Calculated properties

At the PBEsol level, CaNb2Tc3 (space group P4/mmm) shows an atomic volume of 17.1 Å³ per atom.
According to HSE06, In5Te3 (space group Cmcm) has a calculated bandgap energy of 0.00 eV.
According to r²SCAN, BaPbTeO6 (space group P312) has an aa component of the lattice thermal conductivity tensor at room temperature (BTE with r2SCAN force constants) of 4.41 W/mK, a lattice contribution to the thermal conductivity along b at room temperature (Boltzmann transport, r2SCAN meta-GGA) of 4.41 W/mK, a κ_L along c at room temperature (r2SCAN-BTE) of 2.74 W/mK, a phonon MFP at 50% of cumulative κ_L at room temperature from the Boltzmann transport equation with r2SCAN of 28.5 nm, a direction-averaged phonon thermal conductivity of the isotopically pure crystal at room temperature from the Boltzmann transport equation with r2SCAN of 3.87 W/mK and a four-phonon scattering fraction for heat-carrying modes at room temperature from the Boltzmann transport equation with r2SCAN of 6.7 %.
At the Boltzmann equation in r²SCAN level, pyrite-type GeN2 (space group Pa-3) shows a coherence fraction κ_C/(κ_P + κ_C) at room temperature from r2SCAN BTE calculations of 0.36 %, a κ_L anisotropy (max/min) at room temperature from the r²SCAN phonon BTE of 1.00, a κ_lat along the lowest-conductivity axis (T = 300 K, r²SCAN) of 77.0 W/mK, an average relative linewidth ⟨Γ/ω⟩ at room temperature from the r2SCAN phonon Boltzmann equation of 0.49 % and an average lattice thermal conductivity at room temperature from the Boltzmann transport equation with r2SCAN of 77.26 W/mK.
At the r²SCAN level, the (02-21) surface of ZnAl2O4 (zinc aluminate) (space group R-3) shows a specific surface energy of 1.56 J m⁻².
According to r²SCAN, Zr3Mo3P2N (space group P-62m) has a formation energy per atom of -0.76 eV atom⁻¹.
According to r²SCAN+rVV10, SnGeO4 (space group I-4) has a net magnetization of 0.00 μ_B/atom.
At the r²SCAN level, CaPtTeO6 (space group P312) shows a largest eigenvalue of κ_lat (r2SCAN, phonon BTE, T = 300 K) of 18.90 W/mK.
According to HSE06, Er2Si2O7 (space group C2/m) has a calculated density of 5.95 g/cm³ and a decomposition energy (negative if stable) of -22 meV per atom. When it is measured, the density is 5.78 g/cm³ (type C (monoclinic), powder, 293 K, pycnometer).
According to r²SCAN with independent particles and HSE06's gap, where absorption reaches 1 per μm, Na2TeO3 (disodium tellurite) (space group P2_1/c) (gap: HSE06, wavelength: 589, thickness: 500) (remark: by direct transitions alone, 0.07 eV above the indirect gap) has a threshold energy hν for an absorption coefficient of 1 per micron of 4.49 eV.
At the HSE06 level, V2P3O10 (space group P2_1/m) shows a Λ_50 at room temperature (phonon BTE, HSE06) of 81.5 nm and a 4ph share of the total scattering rate of heat-carrying phonons at room temperature (HSE06 phonon BTE) of 13.8 %.
According to time-dependent r²SCAN, Sr3Ir2O7 (space group P2/c) has a TDDFT principal electron energy-loss peak position of 32.3 eV.
According to optB86b-vdW, CuBC4N4 (space group P-43m) has a calculated bandgap energy of 3.29 eV.
According to PBE0, Hf3SnO8 (space group P2) has a formation energy per atom of -3.13 eV atom⁻¹.
According to r²SCAN, LaHgAl (space group C2/m) has a net magnetization of 0.00 μ_B/atom.
At the Meep, on r²SCAN level, Sc2IrO6 (space group P42/mnm) (gap: own, wavelength: 365, period: 100, width: 30, height: 150) shows a WGP ER (λ = 365 nm) of 4.2 dB and a WGP transmittance at 365 nm of 67 %.
According to an index that was given by hand, tetragonal Fe2B (space group I4/mcm) (gap: HSE06, wavelength: 248, period: 100, width: 30, height: 150) (remark: with an index that was given by hand) has a WGP ER (λ = 248 nm) of 25.6 dB, a WGP transmittance at 248 nm of 47 %, a film refractive index at 248 nm of 1.69 and a k_film(248 nm) of 2.42.
According to r²SCAN+rVV10, Ca2Ni2Cu (space group Immm) has an incompressibility of 72 GPa.
According to Boltzmann equation in the hybrid HSE06, La2Sn2O7 (space group Fd-3m) has a relative weight of the Wigner coherence term in κ_lat at room temperature (BTE with the HSE06 hybrid functional) of 7.00 %, a highest-to-lowest directional ratio of lattice thermal conductivity κ_l at room temperature obtained by solving the BTE with HSE06 of 1.00, a κ_L along the lowest-κ direction at room temperature (HSE06, BTE) of 6.53 W/mK, a mean ratio of phonon linewidth to phonon frequency at room temperature from the Boltzmann equation with HSE06 force constants of 2.30 % and a HSE06 lattice thermal conductivity κ_lat at room temperature, averaged over x, y and z of 6.53 W/mK.
According to Boltzmann equation in r²SCAN+rVV10, with Hg's mass set to 114.8, HgInAsSe (space group R3m) (temperature: 300, mass of: Hg, mass: 114.8) (remark: without scattering by electrons) has a Tr(κ_ph)/3 at room temperature from the phonon Boltzmann equation at the r2SCAN level, with one atomic species assigned a different mass of 1.71 W/mK, a largest eigenvalue of κ_lat (r2SCAN, phonon BTE, T = 300 K, one element's mass altered) of 1.86 W/mK, a lattice thermal conductivity along the least conductive direction at room temperature (BTE, r2SCAN, one element's atomic mass modified) of 1.41 W/mK, a lattice thermal conductivity anisotropy κ_max/κ_min at room temperature with one element's mass changed (BTE, r2SCAN) of 1.32, a mean phonon thermal conductivity of the isotopically pure crystal at room temperature from the Boltzmann transport equation in r2SCAN, with the mass of one element altered of 1.71 W/mK and a lattice thermal conductivity along the a axis at room temperature from the Boltzmann transport equation in r2SCAN with the atomic mass of one element changed of 1.86 W/mK.
At the r²SCAN+rVV10 level, CuGePS (space group R3m) shows a phonon MFP at 50% of cumulative κ_L at room temperature from the Boltzmann transport equation with r2SCAN of 178.9 nm and a four-phonon scattering fraction for heat-carrying modes at room temperature from the Boltzmann transport equation with r2SCAN of 13.2 %.
At the r²SCAN level, ZrTe5 (zirconium pentatelluride) (space group Cmcm) shows a spectral bandwidth of optical hyperbolicity of 0.00 eV, a C* (CIE L*C*h) of 6, a CIELAB lightness of 71, a colour coordinate a* of 2, a b* component in CIE L*a*b* color space of 6 and a solar absorptivity of a planar surface of 52 %.
According to HSEsol, InI2 (indium(II) iodide) (space group Pnna) has a calculated minimum vertical gap between the valence and conduction bands of 2.30 eV, a bandgap calculated with spin–orbit coupling (SOC) of 2.25 eV, a calculated density of 4.86 g/cm³ and a decomposition energy (negative if stable) of -14 meV per atom. In experiments on it, the density is 4.71 g/cm³ (298 K).
At the HSE06+D3 level, beta-tellurium(IV) oxide (space group Pbca) shows a calculated minimum vertical gap between the valence and conduction bands of 3.34 eV, a calculated density of 5.89 g/cm³ and a decomposition energy (negative if stable) of -62 meV per atom. Measurements on it find an optical gap of 3.7 eV (optical absorption) and a density of 5.7514 g/cm³ (tellurite, orthorhombic, X-ray).